Computed values

[PBE+D3(BJ)] TaMoS2Se2 (space group P3m1, trigonal), (0001) in-plane biaxial strain of +1.5%: strain energy per atom = 5.901 meV atom⁻¹, ⟨σ_∥⟩ (tension positive) = 3.417 GPa
[DFT (PBE)] ZrS2 (space group P42/nmc): atomic volume = 20.9 Å³ per atom
[DFT (r2SCAN)] C (space group Fd-3m), at 6 GPa: lattice parameter a = 3.548 Å, crystal density = 3.573 g/cc, ⟨d_NN⟩ = 1.536 Å, min. C–1NN distance = 1.536 Å, longest C bond length in the first coordination shell = 1.536 Å, relative volume variation = -1.294 % [experimental value: C (diamond, Fd-3m) at ambient pressure: a = 3.567 Å (natural diamond), density = 3.52 g/cm³ (natural)]
[DFT (r2SCAN)] ilmenite-type MnGeO3 (space group R-3): largest local spin magnetic moment μ_spin = 4.530 Bohr magnetons [experimental value: ordered moment = 4.6 μB (for Mn, at 4.2 K, by neutron diffraction, on a powder)]
[PET-OMAD-S (machine-learned potential)] scheelite strontium tungstate (space group I41/a, tetragonal), (001) in-plane biaxial strain of -3%: strain energy per atom = 12.77 meV atom⁻¹, ⟨σ_∥⟩ (tension positive) = -4.984 GPa
[GFN1-xTB (tight binding)] ordered In0.25Ga0.75N (space group P3m1, trigonal): atomic volume = 13.9 Å³ per atom
[SevenNet-l3i5 (machine-learned potential)] ordered InP0.5Sb0.5 (space group R3m, rhombohedral) (remark: without LO-TO splitting): top zone-centre optical mode = 296 cm⁻¹
[HSE06@PBE] SnGe3SSe3 (space group Pm, monoclinic), uniaxial [001] strain of -1.5%: calculated energy band gap = 1.12 eV
[DFT (PBE)] ordered Si0.5Sn0.5 (space group Imm2, orthorhombic): ΔH_f = 0.16 eV per atom
[SevenNet-0 (machine-learned potential)] GeSiN2O (space group P1, triclinic), P1 chemical order, 62% hetero-pairs: relative energy vs. Cm ordering = -4.779 meV atom⁻¹
[PET-MAD-S 1.6 (machine-learned potential)] CdZnW2O8 (cadmium zinc tungsten oxide) (space group P2, monoclinic) (remark: without LO-TO splitting): top zone-centre optical mode = 876 cm⁻¹
[GFN1-xTB (tight binding)] PbSi2N4 (space group P21/m, monoclinic): atomic volume = 13.7 Å³ per atom
[DFT-LDA] SnZrWS6 (tin zirconium tungsten sulfide) (space group P3m1, trigonal) (remark: doubtful: it includes the strain energy of another functional's geometry): ΔH_f = -0.90 eV per atom
[GFN1-xTB (tight binding)] In2AlP3 (indium aluminum phosphide) (space group P3m1, trigonal), (11-20) in-plane biaxial strain of -1%: strain energy per atom = 1.772 meV atom⁻¹, ⟨σ_∥⟩ (tension positive) = -1.151 GPa
[PBE+D3(BJ)] molybdenum sulfide selenide (space group P-3m1, trigonal), (0001) in-plane biaxial strain of +2.4%: static k value = 14.3
[DFT-LDA] ordered Mg0.5Cd0.5Se (space group P3m1, trigonal): crystal density = 4.637 g/cc, ⟨d_NN⟩ = 2.566 Å, lattice parameter a = 4.221 Å, unit cell dimension c = 6.838 Å, ⟨d⟩ from the Se site to its 4 NNs = 2.579 Å
[optB88-vdW] SrAl2HfO6 (strontium aluminum hafnium oxide) (space group P4/mmm, tetragonal) (remark: doubtful: it includes the strain energy of another functional's geometry): ΔH_f = -3.30 eV per atom
[PET-OMat-S (machine-learned potential)] LiBSe2 (space group Cm, monoclinic): atomic volume = 22.3 Å³ per atom
[DFT (PBE)] cesium lithium chromate (space group F-43m, cubic): calculated energy band gap = 2.86 eV
[PBE+D3(BJ)] Mg2PI (space group R3m, rhombohedral): ΔH_f = -0.68 eV per atom
[DFT (PBEsol)] Sr2ZrTiO6 (space group Pmm2): crystal density = 5.193 g/cc, ⟨d_NN⟩ = 2.072 Å, lattice parameter a = 4.007 Å, b = 7.942 Å, unit cell dimension c = 4.123 Å, ⟨d⟩ from the Zr site to its 6 NNs = 2.056 Å
[PET-OMat-S (machine-learned potential)] α-tin (remark: without LO-TO splitting): top zone-centre optical mode = 178 cm⁻¹ [experimental value: Sn (alpha-Sn, diamond structure, Fd-3m): highest zone-centre phonon = 197 cm⁻¹ (film, Raman spectroscopy)]
[hybrid DFT (HSE06)] ScSbSeTe2, sheet: calculated E_g (direct) = 1.364 eV
[DFT (PBEsol)] LaPt5 (space group P6/mmm), +1.6% uniaxial strain along [1-100]: strain energy per atom = 2.818 meV atom⁻¹, uniaxial stress (+ tensile, − compressive) = 3.086 GPa
[PET-OMAD-S+D3(BJ) (machine-learned potential)] Bi6TeSe5 (space group P3m1, trigonal), (0001) in-plane biaxial strain of -1.5%: atomic volume = 27.8 Å³ per atom
[rev-vdW-DF2] AgSn2SbBr8 (space group P4mm, tetragonal) (remark: doubtful): density of electronic states g(E) within roughly 0.4 eV on either side of the Fermi level = 0.182 states/eV per atom
[PBE+D3(BJ)] AlSbP2Br2 (space group P2/m), at 4 GPa: density of electronic states g(E) within roughly 0.2 eV on either side of the Fermi level = 0.226 states/eV per atom
[DFT (PBEsol)] Pd2AuIn (space group Fm-3m): density of electronic states g(E) within roughly 0.2 eV on either side of the Fermi level = 0.381 states/eV per atom, average band velocity magnitude at E_F = 8.985 10⁵ m/s
[PET-MAD-S 1.6 (machine-learned potential)] TaTi3Zn2Si2 (tantalum titanium zinc silicide) (space group Cmcm, orthorhombic): K_0 = 135 GPa
[DFT (PBE)] MoFeCo2P2 (molybdenum iron cobalt phosphide) (space group P-62m, hexagonal), uniaxial [0001] strain of +2%: magnetic moment per atom = 0.42 μ_B/atom
[HSE06@PBE] ordered GaTe0.5Se0.5 (space group P-6m2, hexagonal), uniaxially strained by -3% along [1-100], zero transverse strain: calculated energy band gap = 0.98 eV [experimental value: GaTe0.5Se0.5 (alloy, monoclinic, C2/m): band gap = 1.8 eV (nanostructure, photoluminescence)]
[PBE+D3(BJ)] TiMoS4 (titanium molybdenum sulfide) (space group P-6m2, hexagonal), (0001) in-plane biaxial strain of +3% (remark: doubtful): density of electronic states g(E) within roughly 0.2 eV on either side of the Fermi level = 0.267 states/eV per atom